Computed values

According to r²SCANh, MnNb2O6 [Pbcn] has a μ_spin(Mn) of 4.20 Bohr magnetons.
According to HSEsol, 3R-LaCuO2 has a length of lattice vector a of 3.809 Å and a c of 16.831 Å. As measured, it has a = 3.833, c = 17.092 Å (delafossite).
At the B3LYP level, HgSO4 [Pmn21, orthorhombic] shows a length of lattice vector a of 6.587 Å, a b-axis length of 4.968 Å and a c of 5.020 Å. Experimentally, it has a = 6.581, b = 4.785, c = 4.821 Å (diffraction, on the paper's own axes).
According to vdW-DF2, rock-salt CrN [Fm-3m, cubic] has a formation enthalpy of -0.51 eV per atom. As measured, it has a formation enthalpy of -29.8 kcal/mol (298 K).
At the r²SCAN+D4 level, BaMnO3 [P63mc, hexagonal] (remark: with HSE06's ε∞) shows a maximum phonon frequency at Γ with the non-analytical term correction of 698 cm⁻¹.
According to PBE0, FeB-type TiSi [Pnma, orthorhombic] has a length of lattice vector a of 6.458 Å, a b-axis length of 3.620 Å and a c of 4.963 Å. Experimentally, it has a = 6.55, b = 3.64, c = 4.99 Å (published cell of synthetic TiSi, on the paper's own axes).
At the r²SCAN+rVV10 level, CsSmCdSe3 [Cmcm, orthorhombic] (remark: 4f levels left out) shows a calculated lowest direct bandgap of 2.56 eV. Experiment gives it a band gap of 2.45 eV (single crystal, (001) face).
According to MS2, NaCrSi2O6 pyroxene has a C33 of 296 GPa, a C44 of 73.8 GPa and a C66 of 101 GPa.
According to RPBE, alpha-WCl6 (remark: it relaxed far from the starting structure) has a formation enthalpy of -0.89 eV per atom. In experiments on it, the formation enthalpy is -603.2 kJ/mol.
According to optB88-vdW, Cr2GeC MAX phase has a length of lattice vector a of 2.958 Å and a c of 11.935 Å. When Cr2GeC (P63/mmc) is measured, a = 2.954, c = 12.107 Å (295 K, powder XRD).
At the GGA-PBEsol level, Ba2BiFeS5 [Pnma] shows a volume per atom of 25.1 Å³/atom. Experiment gives Ba2BiFeS5 (Pnma) a volume of 26.52 Å³/atom (293 K, diffraction).
At the HSE06+D3 level, orthorhombic K2SO4 shows a volume per atom of 14.9 Å³/atom. Measurements on it find a volume of 15.22 Å³/atom (100 K, diffraction).
According to r²SCAN, PrLuSe3 [Cmcm, orthorhombic] has a formation enthalpy of -2.16 eV per atom.
At the rVV10 level, CeRhIn5 [P4/mmm, tetragonal] shows a length of lattice vector a of 4.754 Å and a c of 7.624 Å. As measured, it has a = 4.653, c = 7.538 Å (tetragonal HoCoGa5 type, single crystal, powder x-ray diffraction).
According to GGA-PBEsol, Th2S3 [Pnma, orthorhombic] has a length of lattice vector a of 10.783 Å, a b-axis length of 3.901 Å and a c of 10.651 Å. When it is measured, a = 10.99, b = 3.96, c = 10.85 Å (diffraction, on the paper's own axes).
At the LAK level, elpasolite Cs2NaFeCl6 shows a volume per atom of 27.5 Å³/atom. In the lab, it shows a volume of 27.64 Å³/atom (300 K, diffraction).
At the revPBE level, La4FeSb2S10 [Pbcm] shows a μ_spin(Fe) of 3.07 Bohr magnetons.
According to r²SCAN, Mn2Mo3O8 [P63mc] has a magnetic moment of 0.00 μ_B/atom.
According to vdW-DF-cx, monoclinic BiMnO3 [C2/c, monoclinic] (remark: without LO-TO splitting) has a maximum zone-center phonon frequency (no LO-TO splitting) of 528 cm⁻¹. Experimentally, it has a highest zone-centre phonon of 637 cm⁻¹ (at 300 K, by Raman spectroscopy, on a single crystal).
According to HSE06+D3, green phase BaY2CuO5 has a calculated lowest direct bandgap of 3.82 eV.
According to GGA-PBE, NiNb2O6 [Pbcn] has a volume per atom of 11.4 Å³/atom. Experimentally, it has a volume of 11.16 Å³/atom (diffraction).
At the GGA-PBEsol level, C15 HfCo2 [Fd-3m, cubic] shows a volume per atom of 12.9 Å³/atom. In experiments on it, the volume is 13.68 Å³/atom (diffraction).
According to HSEsol, RbTiO(PO4) [Pna21, orthorhombic] has a C33 of 181 GPa, a C44 of 60.4 GPa and a C66 of 49.8 GPa.
According to DD-r²SCANH with spin-orbit coupling, chalcopyrite CuInS2 (geometry: r2SCAN) has a calculated lowest direct bandgap of 1.05 eV. Experiment gives it a band gap of 1.55 eV (chalcopyrite, direct).